Calculated properties

PET-OMat-S (machine-learned potential) run on tetragonal Ni3Fe [I4/mmm, no. 139] finished: mean atomic volume = 11 A^3/atom [measured: Ni3Fe (Pm-3m): volume 11.14 Å³/atom (diffraction)]
PET-MAD-S 1.6 (machine-learned potential) run on monoclinic ordered PdGe0.5Si0.5(100) [P21, no. 4], t_film = 14.8 Å finished: surface energy = 0.7 J/m²
WC run on monoclinic ordered Ge0.8Si0.2(100) [C2/m, no. 12], film thickness: 5.8 Å, termination: H finished: calculated lowest direct band-gap energy E_dir = 1.687 eV [measured: Ge0.8Si0.2 (hexagonal (lonsdaleite, 2H) random alloy, P63/mmc): band gap 0.57 eV (nanostructure, 4 K, photoluminescence)]
MACE-MPA-0+D3(BJ) (machine-learned potential) run on Ga2SeS [P-6m2], Ge substituting for Ga (next to 1 Ga and 3 S), 1 in 16 finished: substitution energy E_sub = 1.2 eV
DFT (PBEsol) run on MoO3, two-dimensional structure finished: electron affinity (EA) = 6.6 eV
DFT (PBEsol) run on SiSn [Ama2] finished: a = 5.244 Å, b-axis lattice constant = 6.315 Å, length of lattice vector c = 10.26 Å
DFT (PBE) run on Si2CGe [R3m], (11-20) surface, 3.6 Å film finished: electron affinity (EA) = 4.1 eV
MACE-MPA-0 (machine-learned potential) run on trigonal CoAgCu(11-20) [P3m1, no. 156], t_film = 6.6 Å (remark: not the ground state) finished: surface energy = 1.1 J/m²
PBE+rVV10L run on hexagonal GaNbC2 [P63mc, no. 186], neutral vacant Ga site (Va_Ga), calculated in a cell of 32 atoms finished: net spin magnetization integrated over the cell = 1.05 Bohr magnetons, max. atomic spin moment m_s = 0.122 Bohr magnetons
DFT (PBE) run on tetragonal NiCuAl2(110) [P4/mmm, no. 123], t_film = 10.2 Å finished: calculated energy gap = 0.0 eV
r2SCAN meta-GGA run on orthorhombic TiNb2N3 [Cmcm, no. 63] finished: density of states within about 0.4 eV of the Fermi energy = 0.369 states/eV per atom
r2SCAN meta-GGA run on B3NP2 [Imm2], (100) surface, 6.0 Å film finished: E_vac − E_VBM = 5.8 eV
PBE+D3(BJ) run on monoclinic SnMoSeS3 [Pm, no. 6] (remark: doubtful: the cell and its end members may not have kept one structure) finished: excess enthalpy over a mechanical mixture of P21/m SnMoSe4 and P21/m SnMoS4 = -5.149 meV atom⁻¹
DFT (PBEsol) run on orthorhombic NiZnAs2Te2(100) [Pmn21, no. 31], t_film = 8.7 Å finished: average nearest-neighbour interatomic distance = 2.431 Å, extent of the slab's atomic coordinates along the surface normal = 6.753 Å, shortest nearest-neighbor distance = 2.280 Å
LAK run on rhombohedral B2NP(11-20) [R3m, no. 160], t_film = 8.7 Å finished: E_vac − E_VBM = 5.1 eV
DFT (PBEsol) run on tetragonal HfTaC2(110) [P4/mmm, no. 123], t_film = 9.0 Å finished: E_vac − E_F = 3.6 eV
PBE0@PBE run on rhombohedral NaAlSSe(11-20) [R3m, no. 160], t_film = 16.2 Å finished: calculated lowest direct band-gap energy E_dir = 3.687 eV
DFT (PBEsol) run on tetragonal Mo2CuNiAl8 [P4/mmm, no. 123] finished: mean atomic volume = 17 A^3/atom
rev-vdW-DF2 run on monoclinic Ge4OS3 [Pm, no. 6], In dopant on a Ge site (In_Ge) (site 2 of 4), dopant: In, 6.25% finished: a = 4.487 Å, b-axis lattice constant = 3.573 Å, length of lattice vector c = 9.993 Å, average of the 3 shortest interatomic distances from the doping site = 2.601 Å, atomic volume change ΔΩ/Ω_0 = 1.149 %
DFT (PBEsol) run on monoclinic Sr4CuCoN4(100) [C2/m, no. 12], t_film = 6.2 Å finished: electron affinity (EA) = 1.9 eV
WC run on orthorhombic AuIn4(110) [Ccce, no. 68], t_film = 8.3 Å (remark: doubtful: it includes the strain energy of another functional's geometry) finished: surface energy = 0.6 J/m²
r2SCAN meta-GGA run on rhombohedral Ag4Te3 [R-3m, no. 166] finished: mean atomic volume = 25 A^3/atom
DFT-LDA run on trigonal In5GaP3As3 [P3m1, no. 156], Sn dopant on an In site (Sn_In) (site 4 of 5), 1 out of 20 finished: a = 4.146 Å, length of lattice vector c = 20.28 Å, average of the 4 shortest interatomic distances from the doping site = 2.561 Å, atomic volume change ΔΩ/Ω_0 = 0.425 %
DFT (PBE) run on Al2In2PAs3 [Pmm2] finished: compression modulus = 61 GPa
PBE+D3 run on Pb2BrI3 [P3m1] finished: calculated largest eigenvalue gap in the neighborhood of the Fermi level = 2.188 eV, calculated energy gap between occupied and unoccupied states = 2.188 eV
DFT (PBE) run on ZnPbO2, sheet (remark: doubtful) finished: electron affinity (EA) = 2.2 eV
DFT-LDA run on monoclinic NbVO5 [Cm, no. 8], Sn dopant on a Nb site (Sn_Nb), 1 out of 4 (remark: doubtful) finished: net spin magnetization integrated over the cell = 0.267 Bohr magnetons, max. atomic spin moment m_s = 0.026 Bohr magnetons
HSE06 hybrid DFT run on trigonal In2AlP2As [P3m1, no. 156], Si dopant on an As site (Si_As), 1 out of 4 (remark: doubtful) finished: calculated largest eigenvalue gap in the neighborhood of the Fermi level = 1.073 eV, net spin magnetization integrated over the cell = 0.000 Bohr magnetons, max. atomic spin moment m_s = 0.000 Bohr magnetons
DFT (PBE) run on rhombohedral InGaMgO4(11-20) [R3m, no. 160], t_film = 6.7 Å finished: E_vac − E_VBM = 5.9 eV
r2SCAN+D3(BJ) run on tetragonal Ga2AsN [P-4m2, no. 115], Se dopant on a N site (Se_N), 1 out of 8 finished: calculated energy gap between occupied and unoccupied states = 0.000 eV
DFT (PBEsol) run on rhombohedral Ag2Cu2Al(11-20) [R3m, no. 160], t_film = 5.6 Å finished: surface energy = 1.3 J/m²
vdW-DF-cx run on monoclinic Na2CoGaO4(010) [C2/m, no. 12], t_film = 5.9 Å (remark: doubtful: the gap is so narrow that the bands may be crossed or inverted) finished: calculated lowest direct band-gap energy E_dir = 0.094 eV